Calculated properties

At the r2SCAN level, tetragonal NaSr₃Pd (I4mm, no. 107) shows a mass density of 2.979 g/cm3, a mean nearest-neighbour distance of 2.971 Å, an a-axis lattice constant of 5.993 Å, a lattice parameter c of 12.18 Å and an average distance from the Na site to the atoms in its nearest-neighbour shell of 2.936 Å.
At the PET-OMat-S (machine-learned potential) level, Fe5Al3 (Cmmm) (-0.75% uniaxial strain along [001]) shows a V/N of 11.6 Å3/atom.
According to MS2, orthorhombic NbW (Cmmm, no. 65) has a DOS within ~0.2 eV of EF of 0.618 states/eV per atom and a mean Fermi velocity ⟨vF⟩ of 7.549 10⁵ m/s.
According to PBEsol, HfAu4Zn (F-43m) has a DOS within ~0.2 eV of EF of 0.422 states/eV per atom, a Voigt–Reuss–Hill shear modulus of 32.34 GPa, a Hill-averaged Young's modulus of 90.78 GPa, a C11 of 176.7 GPa, a C12 of 146.6 GPa and a C44 of 53.65 GPa.
According to revTPSS, monoclinic Pb₂Sn₂MgCdSe₆ (C2, no. 5) (remark: doubtful: it includes the strain energy of another functional's geometry) has a formation enthalpy of -0.64 eV per atom.
According to HSE06, orthorhombic Al₈P₅Bi₃ (Amm2, no. 38) has a formation enthalpy of -0.38 eV per atom.
According to HSE06, orthorhombic Pb₃O₄ (Pbam, no. 55) has a strong-absorption edge at α = 10 × 10⁴ cm⁻¹ of 3.253 eV, a spectral reflectance at 589 nm of 18.72 %, a RI at 589 nm of 2.525, an optical constant k at λ = 589 nm of 0.000, a RI at 193 nm of 2.430 and an optical constant k at λ = 193 nm of 1.496. As measured, Pb3O4 (P42/mbc) has a refractive index of 2.42 (at 671 nm, mineralogical index in lithium light).
According to optPBE-vdW, rhombohedral CuAlF₆ (R3̄, no. 148) has a max. atomic spin moment ms of 1.116 Bohr magnetons.
At the EAM (force field) level, monoclinic AgCu₇ (P2/m, no. 10) shows a V/N of 12.8 Å3/atom.
According to r2SCAN, monoclinic In₂AlGa₂P₄As (Cm, no. 8) (+1.2% uniaxial strain along [100]) has a computed minimum direct band gap of 1.463 eV.
At the MACE-MPA-0 (machine-learned potential) level, tetragonal EuNi₄Sb₂ (I4/mcm, no. 140) shows a V/N of 17.1 Å3/atom.
At the PET-MAD-S 1.6+D3(BJ) (machine-learned potential) level, tetragonal Li₂MgCdF₆ (P4/mmm, no. 123) (remark: without LO-TO splitting) shows a highest optical phonon frequency at Γ of 646 cm^-1.
At the r2SCAN level, tetragonal Ti₄P₅ (I4/m, no. 87) shows a DOS within ~0.2 eV of EF of 0.346 states/eV per atom.
At the PBEsol level, tetragonal NiHg₈ (I4/mmm, no. 139) (on the lattice of NiAu8) shows a DOS within ~0.2 eV of EF of 0.379 states/eV per atom.
According to r2SCAN, cubic BaSrTiRuO₆ (F4̄3m, no. 216) has a magnetic moment of 0.20 Bohr magnetons per atom.
According to PET-MAD-S 1.6 (machine-learned potential), rhombohedral Mo₃AsP₂ (R32, no. 155) (R32 order with 42% unlike pairs) has a V/N of 15.0 Å3/atom.
At the PBEsol level, tetragonal Fe₄MnPdPt₄Ni₂ (P4mm, no. 99) shows a DOS within ~0.4 eV of EF of 0.962 states/eV per atom, a spin polarization P close to the Fermi level of -27.47 % and a max. atomic spin moment ms of 3.368 Bohr magnetons.
According to WC, orthorhombic BaLaNaS₃ (Cmcm, no. 63) has a formation enthalpy of -1.95 eV per atom.
At the PBEsol level, Fe6SnSi (P4/mmm) (+2.4% uniaxial strain along [110]) shows a DOS within ~0.2 eV of EF of 0.809 states/eV per atom, a spin polarization P close to the Fermi level of -23.21 %, a max. atomic spin moment ms of 2.610 Bohr magnetons, an E_strain of 1.879 meV per atom and a uniaxial normal stress (compression negative) of 1.486 GPa.
According to r2SCAN, orthorhombic AuPd₄ (Immm, no. 71) has a computed energy band gap of 0.00 eV.
According to r2SCAN-L, trigonal HfPt₂Se₃Te₃ (P31m, no. 157) (remark: doubtful: it includes the strain energy of another functional's geometry) has a formation enthalpy of -0.60 eV per atom.
At the r2SCAN level, tetragonal CaAg₂Ge₂ (I4/mmm, no. 139) shows an a-axis lattice constant of 4.317 Å, a lattice parameter c of 10.93 Å, a mass density of 6.541 g/cm3, a mean nearest-neighbour distance of 2.673 Å, a shortest Ca nearest-neighbour distance of 3.279 Å and a largest Ca–ligand distance in the first coordination shell of 3.482 Å. Experiment gives it a = 4.33, c = 10.93 Å (diffraction).
According to r2SCAN, tetragonal HfZrIr₂Co₂Tl₂ (P4̄m2, no. 115) has a C13 of 147.0 GPa, a C33 of 214.4 GPa, a C44 of 86.69 GPa, a max. atomic spin moment ms of 1.469 Bohr magnetons, a Poisson's ratio νH in the Hill approximation of 0.343 and a polycrystalline P-wave velocity of 4.138 km/s.
At the OFR2 level, tetragonal MoPd₇ (I4/mmm, no. 139) (-2.25% biaxial strain in the (100) plane, other dimensions held) shows a DOS within ~0.2 eV of EF of 0.877 states/eV per atom.
According to MACE-MPA-0 (machine-learned potential), hexagonal Zr₂Rh₂GaAl (P6̄m2, no. 187) has a V/N of 17.1 Å3/atom.
According to PBEsol, tetragonal LuSbO₄ (I4₁/a, no. 88) has a minimum optical phonon frequency ω_min at the Γ point (imaginary modes negative) of 40.06 cm^-1, a direction-averaged optical dielectric constant of 4.818, a direction-averaged n(0) of 2.195 and a birefringence (ne − no) of -0.055.
At the LDA level, K2NiF4-type Ca2SiO4 (I4/mmm) (at 8 GPa) shows a V/N of 9.9 Å3/atom. Experiment gives Ca2SiO4 (P21/c) at ambient pressure a volume of 14.02 Å³/atom (298 K, diffraction).
At the r2SCAN level, tetragonal Rb₂MoBr₅I (I4mm, no. 107) shows a formation enthalpy of -1.40 eV per atom.
According to PET-MAD-S 1.6 (machine-learned potential), rhombohedral Al₂W₅ (R3̄m, no. 166) has a C44 of 61.62 GPa, a Poisson's ratio νH in the Hill approximation of 0.307, a polycrystalline P-wave velocity of 4.642 km/s, an aggregate shear-wave velocity VS of 2.451 km/s and an elastic Debye temperature θD of 326.7 K.
According to HSE06, rhombohedral SrOsF₆ (R3̄m, no. 166) has a computed energy band gap of 2.16 eV.
At the AM05 level, tetragonal Ba₄PbBr₁₀ (I4/m, no. 87) shows a V/N of 35.9 Å3/atom.
At the LDA level, orthorhombic W₂CoAg (Pmm2, no. 25) (at 4 GPa) shows a DOS within ~0.2 eV of EF of 0.822 states/eV per atom and a mean Fermi velocity ⟨vF⟩ of 3.285 10⁵ m/s.